Simulation summary

CrMn₂Ni₃P₃ (Amm2); PBEsol; density of states within about 0.2 eV of the Fermi level: 0.728 states/eV per atom; spin polarisation near the Fermi level: -23.14 %; largest spin moment on one atom: 2.359 μB
TaTi₃Si₂Ge₂ (Pmmm), +4.5% uniaxial strain along [010], other dimensions held; MACE-MPA-0 (machine-learned potential); energy relative to the unstrained cell: 17.26 meV/atom; uniaxial stress, positive in tension: 7.843 GPa
ordered AlP₀.₂₅As₀.₇₅ (Cm), -2.25% biaxial strain in the (001) plane; PBE0@PBE; calculated smallest direct gap: 3.166 eV
gamma-TiCu (P4/nmm), at 6 GPa; PBEsol; volume: 13.3 Å³/atom [experiment: TiCu (P4/nmm) at ambient pressure: volume = 14.22 Å³/atom (diffraction)]
In₂AlPSb₂ (P3m1), at 2 GPa; PBEsol; lattice constant a: 4.324 Å; lattice constant c: 10.58 Å; density: 5.149 g/cm³; mean distance to the nearest neighbour: 2.563 Å; mean distance from the P site to its 4 nearest neighbours: 2.536 Å
LiNbCl₃ (P6₃/mmc); revPBE; volume: 29.3 Å³/atom
Nb₃CrN₄ (Imm2); optB86b-vdW; density of states at the Fermi level: 0.377 states/eV per atom
MnGa₄ (Im3̄m); LDA; magnetic moment: 0.00 μB/atom
Pb2SeTe (P4mm), +1% uniaxial strain along [001], other dimensions held; GLLB-SC; calculated band gap: 1.13 eV [experiment: unstrained PbSe0.5Te0.5 (alloy, Fm-3m): band gap = 0.3 eV (300 K, optical gap)]
wurtzite GaSb (P6₃mc); PBE; volume: 30.0 Å³/atom
In4PAs3 (R3m); PET-OMat-S (machine-learned potential); bulk modulus: 50 GPa
W₃SnS₄Te₄ (P3m1); LDA; density of states within about 0.4 eV of the Fermi level: 0.196 states/eV per atom
HfPtSe₄ (P3̄m1), -2.25% biaxial strain in the (0001) plane, other dimensions held; rev-vdW-DF2; mean distance to the nearest neighbour: 2.583 Å; shortest distance from Pt to its first shell of neighbours: 2.508 Å; longest distance from Pt to its first shell of neighbours: 2.508 Å
TlGaAs₂ (P4/mmm); PBEsol; lowest optical phonon at the zone centre (negative if imaginary): -109.4 cm⁻¹
AgAu₂Sn (Pmm2), +2.4% uniaxial strain along [010]; r2SCAN (remark: doubtful: the k-mesh, or the interpolation on it, may be too coarse); energy relative to the unstrained cell: 2.127 meV/atom; uniaxial stress, positive in tension: 0.978 GPa
Ta2W2Se3STe4, sheet; PBE (remark: doubtful: the gap is so narrow that the bands may be crossed or inverted); calculated band gap: 0.05 eV
CsRbSn₂I₆ (P4/mmm); HSE06; calculated smallest direct gap: 1.000 eV [experiment: Cs0.5Rb0.5SnI3 (alloy, Pnma): band gap = 1.5 eV (film, photoluminescence peak)]
NiCoB₂ (P2₁/m), -1.5% uniaxial strain along [100]; LDA (VWN); density of states within about 0.2 eV of the Fermi level: 0.479 states/eV per atom
ordered Sc₀.₅Ga₀.₅N (P4/mmm), +1.6% uniaxial strain along [110]; r2SCAN; calculated band gap: 0.00 eV
HfSi₂N₄ (R3m), -3% biaxial strain in the (11-20) plane, other dimensions held; GFN1-xTB (tight binding); hole mass (harmonic mean over directions): 1.798 m_e; energy relative to the unstrained cell: 26.58 meV/atom; mean in-plane stress, positive in tension: -15.08 GPa
BiIr₂NbS₈ (Pmn2₁), -1% biaxial strain in the (001) plane; PBE+D3(BJ); calculated band gap: 0.00 eV
B₈N₅P₃ (P3m1); PBEsol+D3; calculated band gap: 0.00 eV
InGa₂As₃ (I4̄m2), -0.8% biaxial strain in the (001) plane; RPBE; lowest optical phonon at the zone centre (negative if imaginary): 56.67 cm⁻¹
MgTiO₃ (R3̄c); PBE; calculated smallest direct gap: 2.448 eV [experiment: MgTiO3 (geikielite, R-3): band gap = 3.7 eV]